DFT results

[r2SCAN+rVV10] Eu3 O4 Sr1 in #221 (remark: doubtful): DOS within ~0.2 eV of E_F = 0.439 states/eV per atom, degree of spin polarisation around E_F = 84.55 %
[PBEsol] rock-salt ScN in Fm-3m, on the lattice of HfN (remark: without LO-TO splitting): highest phonon wavenumber at q = 0 (without LO–TO splitting) = 293 cm-1 [experimental value: ScN (Fm-3m): highest zone-centre phonon 340.7 cm⁻¹ (film, spectroscopic ellipsometry)]